Simulation summary

Compound & Symmetry & Case & Theory & Remark & Result & lab value \\
\hline
Sr16Mn7GeMo8O48 & #2 & - & r²SCAN+U & - & mass density 5.46 g/cm^3; signed distance to the hull of all other phases (positive above) 39 meV atom⁻¹ & - \\
Ni4Ti4Si7 & #139 & neutral V_{Ni} defect, μ_Ni at the Ni-rich limit & DFT (r2SCAN) & - & defect formation energy 1.8 eV & - \\
cubic perovskite ZrBaO3 & - & - & DD-r²SCANH with spin-orbit coupling & - & calculated band gap 5.6 eV & band gap = 5.0 eV (perovskite, powder, optical spectroscopy) \\
Sc2Co3Ge5 & Cmc21 & - & DFT (r2SCAN) & - & mean atomic volume 15 A^3/atom & - \\
In2Ag2SiS6 & #9 & - & DD-r²SCANH with spin-orbit coupling & - & calculated band gap 2.5 eV & band gap = 2.41 eV (monoclinic) \\
ordered In0.5Al0.5Se & #140 & - & DFT (r2SCAN) & - & G 24 GPa; Young's modulus of elasticity 59 GPa & - \\
GaHf2Sb3 & #115 & - & r²SCAN+rVV10 & - & formation energy -0.5 eV per atom & - \\
Zr7BiSr8O24 & #2 & (2 0 -1) slab & DFT (r2SCAN) & - & surface formation energy 1.1 J/m² & - \\
Ru2Eu5O12 & #12 & - & DFT (r2SCAN) & - & mass density 7.30 g/cm^3; signed distance to the hull of all other phases (positive above) -6 meV atom⁻¹; cohesive energy of the solid 5.57 eV per atom & - \\
thiospinel Cr2MnS4 & - & - & DFT (r2SCAN) & - & G 37 GPa; Young's modulus of elasticity 97 GPa & - \\
MgAg7 & Fm-3m & interstitial H & DFT (r2SCAN) & - & H binding energy (one added atom) -0.64 eV; excess volume of the cell with one added H atom over the pristine cell 3.0 Å³; change in total magnetic moment of the cell on adding one H atom 0.00 μ_B & - \\
Nb2CP & P63/mmc & (10-11) surface & DFT (PBEsol) & - & surface formation energy 2.3 J/m² & - \\
ordered GeSe0.25S0.75 & #2 & Bi_{Se} defect & the study of a defect (r²SCAN+rVV10, along one configuration coordinate) & - & FWHM of the defect emission band at room temperature 0.26 eV; defect Huang-Rhys factor S 13.2 & - \\
SnHg11Cs12Sb12Se36 & #8 & - & HSEsol & - & formation energy -0.6 eV per atom & - \\
GaTi16Si31 & #5 & - & DFT (PBEsol) & - & G 118 GPa; Young's modulus of elasticity 281 GPa & - \\
beta-MoB & - & - & DFT (r2SCAN) & - & G 207 GPa; Young's modulus of elasticity 513 GPa & MoB (α, I41/amd): Young's modulus = 345 GPa (298 K) \\
W8CaBa7O32 & #82 & - & r²SCAN, harmonic & - & min ω_opt(Γ) (r2SCAN, < 0 if imaginary) 38 1/cm; highest zone-centre mode frequency from r²SCAN, neglecting LO–TO splitting 943 1/cm; r2SCAN frequency of the softest cell-doubling mode (imaginary shown as negative) 23 1/cm; largest imaginary phonon frequency (r2SCAN, given as negative, 0 if none) 0 1/cm; r²SCAN maximum phonon frequency ω_max 943 1/cm; average phonon frequency ⟨ω⟩ calculated with r2SCAN 343 1/cm & - \\
AuCdCsS2 & #67 & (0 1 0) slab & DFT (r2SCAN) & may be polar & surface formation energy 0.8 J/m² & - \\
Sc4SbS3 & P63/mmc & - & r²SCAN+rVV10 & - & bulk elastic modulus 98 GPa & - \\
RuHg7Ag16Si8O32 & #1 & - & DFT (r2SCAN) & - & mean atomic volume 14 A^3/atom & - \\
Na2HoMoO4(PO4) & Ibca & - & hybrid DFT (HSE06) & 4f levels left out & calculated band gap 5.8 eV & - \\
Sn3BaS4 & #6 & - & an optimally tuned hybrid (PBE-based, with a spin-orbit correction) & - & calculated E_g^dir − E_g (optimally tuned hybrid) 0.02 eV & - \\
Yb4Bi3 & I-43d & - & r²SCAN+rVV10 & the magnetic order is undecided & magnetization M 0.1 μB per atom & - \\
Ti2PbO6 & #60 & - & hybrid DFT (HSE06) & - & calculated band gap 3.4 eV & - \\